{"formula": "Cu2Sb", "sg": "P4/nmm", "xc": "AM05", "formation energy from the elements [eV atom⁻¹]": 0.00, "experiment": "formation enthalpy = -12.6 kJ/mol (298 K)"}
{"formula": "K4Cu3PdF12", "sg": "P42/mmc", "xc": "r2SCAN+U", "formation energy from the elements [eV atom⁻¹]": -2.33}
{"formula": "CrFeRuGa", "sg": "Imm2", "xc": "DFT (r2SCAN)", "formation energy from the elements [eV atom⁻¹]": -0.07}
{"formula": "Ba4AuBiI2", "sg": "P2/m", "xc": "r2SCAN+rVV10", "formation energy from the elements [eV atom⁻¹]": -1.35}
{"formula": "Ti2AlN", "sg": "P63/mmc", "xc": "r2SCANh", "formation energy from the elements [eV atom⁻¹]": -1.30}
{"formula": "ZrCl3", "sg": "P63/mcm", "xc": "revPBE", "remark": "it relaxed far from the starting structure", "formation energy from the elements [eV atom⁻¹]": -1.76, "experiment": "ZrCl3 (phase not stated): formation enthalpy = -170.7 kcal/mol (298 K)"}
{"formula": "Nb2Mn3Ru", "sg": "C2", "xc": "DFT (r2SCAN)", "formation energy from the elements [eV atom⁻¹]": -0.12}
{"formula": "Cs5N2I4", "sg": "P2/m", "xc": "r2SCAN+rVV10", "formation energy from the elements [eV atom⁻¹]": -1.36}
{"formula": "UFe5Si3", "sg": "P4/mmm", "xc": "DFT (r2SCAN)", "formation energy from the elements [eV atom⁻¹]": -0.31}
{"formula": "V4O7", "sg": "P-1", "xc": "r2SCAN0", "formation energy from the elements [eV atom⁻¹]": -2.97, "experiment": "formation enthalpy = -2.5 eV/atom (298 K)"}
{"formula": "Sm3Co2Ge3", "sg": "Cmcm", "xc": "DFT (r2SCAN)", "formation energy from the elements [eV atom⁻¹]": -0.68}
{"formula": "Ba2NbO4", "sg": "P21/c", "xc": "DFT (r2SCAN)", "formation energy from the elements [eV atom⁻¹]": -2.94}
{"formula": "alpha-VIr", "xc": "PBE0", "formation energy from the elements [eV atom⁻¹]": -0.79}
{"formula": "BaMg2IrAl", "sg": "P4/mmm", "xc": "DFT (r2SCAN)", "formation energy from the elements [eV atom⁻¹]": -0.45}
{"formula": "Ti2Ga", "sg": "P63/mmc", "xc": "r2SCAN0", "formation energy from the elements [eV atom⁻¹]": -0.53, "experiment": "formation enthalpy = -117 kJ/mol, or -0.404 eV per atom (by high-temperature direct synthesis calorimetry)"}
{"formula": "Ru2VGe", "sg": "Fm-3m", "xc": "r2SCAN0", "formation energy from the elements [eV atom⁻¹]": -0.82}